Computed values

Q: What does PBE give for rutile ZnF2 (P42/mnm) (+1.5% uniaxial strain along [001]) (remark: doubtful)?
A: The orientationally averaged effective hole mass (harmonic average) is 3.526 m_0.

Q: What does PET-MAD-S 1.6+D3(BJ) (machine-learned potential) give for Cd₂Zn₂Se₂TeS (P3, trigonal)?
A: The Hill shear modulus is 19.12 GPa, the Hill Young's modulus E_H is 51.37 GPa, the highest Gamma-point phonon wavenumber of the calculated cell is 289.1 cm^-1 and the energy relative to the ordered P3m1 structure is -19.10 meV per atom.

Q: What does LDA give for Al₃B₅N₈ (Pmm2, orthorhombic) (at p = 1 GPa)?
A: The CBM effective mass is 0.75 m_0.

Q: What does PBE give for WAl₂B₂ (Imm2, orthorhombic) (fixed CrAl₂B₂ cell)?
A: The theoretical VBM–CBM gap is 0.0 eV.

Q: What does PBEsol give for AgInCuSn (Pm, monoclinic) (ε_biax = +1.2% in the (001) plane)?
A: The lattice parameter a is 5.506 angstrom, the b lattice parameter is 4.246 angstrom, the lattice constant c is 6.578 angstrom, the ρ is 8.747 g/cm^3, the ⟨d_NN⟩ is 2.708 angstrom and the minimum first-shell coordination distance d_min of In is 2.682 angstrom.

Task: estimate the rSCAN result for LiPF4 (P-43m).
Answer: theoretical VBM–CBM gap 3.6 eV

Q: What does PBEsol give for β-lithium metatitanate (C2/c, monoclinic) (ε_biax = -1% in the (100) plane)?
A: The CBM effective mass is 1.64 m_0.

Q: What does PBE give for Mn3SnN (R-3m) (+1.5% biaxial strain in the (0001) plane, other dimensions held)?
A: The magnetization M is 0.0 μB/atom.
In experiments on unstrained Mn3SnN (perovskite, Pm-3m), the saturation moment per atom is 0.396 μB (ferromagnetic, per Mn atom).

Q: What does LDA give for Ge₃Sn (P-4m2, tetragonal) (ε_biax = +2% in the (100) plane)?
A: The D(E) averaged from about 0.2 eV below to about 0.2 eV above E_F is 0.070 states/eV per atom, the ΔE vs. the undeformed cell is 7.705 meV per atom and the mean in-plane stress σ_∥ (positive = tensile) is 2.413 GPa.

Task: estimate the SevenNet-l3i5 (machine-learned potential) result for MgGeO₂ (P4/nmm, tetragonal) (remark: doubtful: it includes the strain energy of another functional's geometry).
Answer: formation enthalpy -1.6 eV atom⁻¹

Q: What does rSCAN give for CaSiO₃ (calcium metasilicate) (R-3c, rhombohedral)?
A: The formation enthalpy is -3.1 eV atom⁻¹.
In experiments on CaSiO3 (phase not stated), the formation enthalpy is -1635.2 kJ/mol (298 K).

Q: What does PET-OMAD-S (machine-learned potential) give for GaAlN₂ (Pmn2₁, orthorhombic)?
A: The energy relative to the ordered Pm structure is 1.308 meV per atom.

Task: estimate the PBEsol result for Ga₃PAs₂ (Cmc2₁, orthorhombic).
Answer: formation enthalpy -0.3 eV atom⁻¹

Task: estimate the PBE result for CaF2-type PtGa₂.
Answer: D(E) averaged from about 0.2 eV below to about 0.2 eV above E_F 0.417 states/eV per atom and mean Fermi velocity ⟨v_F⟩ 9.905 10⁵ m/s

Task: estimate the SCAN result for Sn₄Ge₃ (C2/m, monoclinic).
Answer: D(E) averaged from about 0.2 eV below to about 0.2 eV above E_F 0.441 states/eV per atom

Task: estimate the PBEsol result for HfTlAlBi₂ (P-4m2, tetragonal) (ε_biax = -1.6% in the (100) plane).
Answer: lattice constant c 8.822 angstrom, ρ 9.079 g/cm^3, ⟨d_NN⟩ 2.968 angstrom, minimum first-shell coordination distance d_min of Bi 2.929 angstrom, longest Bi bond length in the first coordination shell 3.120 angstrom and strain component in the direction normal to (100) 1.312 %

Task: estimate the PBE result for wurtzite zinc sulfide (P6₃mc, hexagonal) (ε_biax = -1% in the (0001) plane).
Answer: ΔE vs. the undeformed cell 2.022 meV per atom and mean in-plane stress σ_∥ (positive = tensile) -1.479 GPa

Q: What does WC give for CSi₇ (P3m1, trigonal)?
A: The D(E) averaged from about 0.2 eV below to about 0.2 eV above E_F is 0.101 states/eV per atom.

Task: estimate the MACE-MPA-0 (machine-learned potential) result for LiMnF3 (P6322) (remark: not the ground state).
Answer: volume per atom 12 Å3/atom

Task: estimate the HSE06@PBE result for lithium niobate-type zinc metagermanate (ε_biax = -2% in the (0001) plane).
Answer: theoretical smallest valence-to-conduction band gap at the same k-point 3.683 eV

Q: What does PBEsol give for HfTi₂Nb₃N₆ (C2/m, monoclinic) (+2% [001] uniaxial strain)?
A: The volume per atom is 10 Å3/atom.

Q: What does PBEsol give for MoPt₂Si₃ (Pmc2₁, orthorhombic) (-1.5% [001] uniaxial strain)?
A: The lattice parameter a is 3.507 angstrom, the b lattice parameter is 9.156 angstrom, the lattice constant c is 5.381 angstrom, the ρ is 10.96 g/cm^3, the ⟨d_NN⟩ is 2.428 angstrom and the minimum first-shell coordination distance d_min of Mo is 2.516 angstrom.
Experimentally, MoPt2Si3 (Pmc21) has a = 3.484, b = 9.151, c = 5.482 Å (293 K, diffraction, on the paper's own axes).

Task: estimate the r2SCAN result for Ru₄GeSi (P-6m2, hexagonal) (remark: doubtful: it includes the strain energy of another functional's geometry).
Answer: formation enthalpy 0.0 eV atom⁻¹

Task: estimate the PBE result for CuF (F-43m).
Answer: volume per atom 15 Å3/atom

Task: estimate the PBE+D3(BJ) result for WMo₂TaTe₈ (Pm, monoclinic) (fixed WMo₂VTe₈ cell).
Answer: D(E) averaged from about 0.4 eV below to about 0.4 eV above E_F 0.323 states/eV per atom

Q: What does PBEsol give for nitratine (sodium nitrate) (R-3c, rhombohedral) (at p = 4 GPa)?
A: The volume change is -10.36 %.

Q: What does PET-OMAD-S (machine-learned potential) give for ZrS₂ (zirconium disulfide) (P6₃mc, hexagonal) (remark: doubtful: it includes the strain energy of another functional's geometry)?
A: The formation enthalpy is -1.6 eV atom⁻¹.
In the lab, ZrS2 (P-3m1) shows a formation enthalpy of -576.9 kJ/mol, or -1.993 eV per atom (at 298 K).

Task: estimate the AM05 result for SnSi11 (C222).
Answer: D(E) averaged from about 0.4 eV below to about 0.4 eV above E_F 0.368 states/eV per atom

Task: estimate the PBE result for GeHf₅N₈ (I-4, tetragonal).
Answer: CBM effective mass 0.68 m_0

Q: What does PET-OMAD-S (machine-learned potential) give for GaSb (gallium antimonide) (Pa-3, cubic) (at p = 2 GPa)?
A: The volume per atom is 25 Å3/atom.

Q: What does EAM (force field) give for CoAl₃ (Pm-3m, cubic) (+2.4% [111] uniaxial strain)?
A: The frequency of the lowest Γ-point optical mode (negative values denote imaginary frequencies) is -60.15 cm^-1.

Q: What does PBEsol give for Co₂NiSi₆ (P-3m1, trigonal) (ε_biax = -1.5% in the (0001) plane)?
A: The D(E) averaged from about 0.2 eV below to about 0.2 eV above E_F is 0.238 states/eV per atom and the mean in-plane stress σ_∥ (positive = tensile) is -5.383 GPa.